Formula & Symmetry & System & Functional & Remark & Result & experiment \\
\hline
ThCr2Si2-type LaCo2P2 & - & - & DFT (PBEsol) & - & a-axis length 3.727 Å; lattice constant c 11.07 Å; ρ 6.885 g/cc; mean NN distance 2.371 Å; shortest nearest-neighbor distance 2.191 Å & a = 3.814, c = 11.041 Å (tetragonal layered ThCr2Si2-type, powder, diffraction) \\
antiperovskite Co3CuN & - & neutral N vacancy (V_N), 35-atom cell, from the pure elements & DFT (r2SCAN) & - & formation energy 0.9 eV & - \\
Rh-Pt-Ni compound Rh2PtNi & P4/mmm & Fe incorporated on the Ni sublattice (Fe_Ni), 1 in 8 & DFT (PBEsol) & - & mean density of states in a window of roughly ±0.4 eV centred on EF 1.413 states/eV per atom; spin polarisation in the vicinity of the Fermi level -12.05 %; total spin moment ms of the cell 15.22 μB; maximum site-projected spin moment 2.983 μB & - \\
strontium zincate & Pnma & (100) face, 11.6 Å film & DFT (PBEsol) & doubtful: the cells may differ in a second way, such as a distortion that only some of them made, so their differences needn't come from the stated change & surface formation energy 1.2 J/m^2 & - \\